| formula | space group | system | expt. | theory | remark | work function [eV] |
|---|---|---|---|---|---|---|
| ordered W0.25Mo0.75(010) slab | Cmmm, orthorhombic | t_film = 8.9 Å | - | DFT (PBEsol) | - | 4.7 |
| 3R-TaSe2 | R3m | sheet, 2 layers | TaSe2 (P63/mmc): work function 5.5 eV (film, 4 layers, in-situ ultraviolet photoemission) | r2SCAN+rVV10 | - | 5.6 |
| Fe3CoPtNi(010) slab | Amm2, orthorhombic | t_film = 5.6 Å | - | DFT (PBE) | - | 4.7 |
| LaRhGe3(100) slab | I4mm, tetragonal | t_film = 6.7 Å | - | DFT (r2SCAN) | - | 4.0 |
| VOCl | Pmmn, orthorhombic | 2D sheet, 2 ML | - | rev-vdW-DF2 | - | 5.4 |
| orthorhombic WP2(010) slab | - | t_film = 22.3 Å | - | DFT (PBEsol) | - | 4.9 |
| PdAu2(001) slab | I4/mmm, tetragonal | t_film = 18.1 Å | - | WC | - | 5.2 |
| ZrPtSe3Te | Cm, monoclinic | 2D sheet, layer number N = 1 | - | PBE+D3(BJ) | doubtful | 4.5 |
| NbRu2Al | P4/mmm | (110) surface, 6.6 Å film | - | PW91 | - | 4.7 |
| TaTiRu2(110) slab | P4/mmm, tetragonal | t_film = 8.8 Å | - | DFT (PBE) | - | 4.6 |
| TiVSi4(110) slab | F222, orthorhombic | t_film = 4.1 Å | - | DFT (PBE) | - | 4.0 |
| SnSSe | - | Cl substitutional on S (ClS) in a sheet, 8.33% Cl doping | - | PBE+D3 | doubtful: the k-mesh, or the interpolation on it, may be too coarse | 5.2 |
| CuO | P42/mmc | (101) surface, 5.0 Å film | CuO (C2/c): work function 5.34 eV (photoelectric threshold of semiconductor, surface possibly not fully clean) | PBE+D3(BJ) | - | 5.6 |
| VS2 | P-3m1 | sheet, 2 layers | - | DFT (r2SCAN) | - | 5.6 |
| BiSbSTe2 | - | P substituting for Te (next to 2 Bi and 1 Sb) in a sheet, 25% P | - | DFT (PBEsol) | doubtful | 5.1 |
| CoFe | - | (110) film, about 10 Å thick, with Pt for the outermost Fe | - | DFT (PBE) | - | 5.4 |
| ordered NiSb0.5As0.5(11-20) slab | P-6m2, hexagonal | t_film = 7.5 Å | - | DFT (LDA) | - | 4.9 |
| PtGe | - | (010)-oriented film, ~7 Å thick, outermost Pt replaced by Zr | - | DFT (PBEsol) | - | 4.1 |
| TaGe2(0001) slab | P6222, hexagonal | t_film = 11.2 Å | - | DFT (r2SCAN) | - | 4.4 |
| MoCo | - | (101)-oriented film, t_film ≈ 8 Å, surface ∥ parent {111}_cubic, outermost Co → Ir | - | DFT (PBEsol) | - | 5.3 |
| TaTiSi2 | - | (100)-oriented film, thickness ≈ 10 Å, indices referred to the ordered cell, W substituted for the outermost Ti | - | DFT (r2SCAN) | - | 4.3 |
| IrCoAl2(110) slab | Fm-3m, cubic | t_film = 16.5 Å | - | DFT (r2SCAN) | - | 5.0 |
| FeAs4 | C2/c | (001) surface, 14.8 Å film | - | DFT (PBE) | doubtful | 4.8 |
| Ta2Sn2Se3S5 | - | sheet | - | DFT (PBE) | - | 5.3 |